* α-cristobalite GeO2 (space group P41212): DFT (PBEsol) static k value 5.7 [lab value: GeO2 (P42/mnm): static permittivity = 14.5 (single crystal, in the basal plane, infrared reflectance)]
* Ti3Ru3C4 (space group P3m1): MACE-MPA-0 (machine-learned potential) (remark: doubtful: it relaxed to a cell whose proportions differ from the given one's by over 8%; without LO-TO splitting) highest-frequency Γ mode without LO–TO splitting 589 1/cm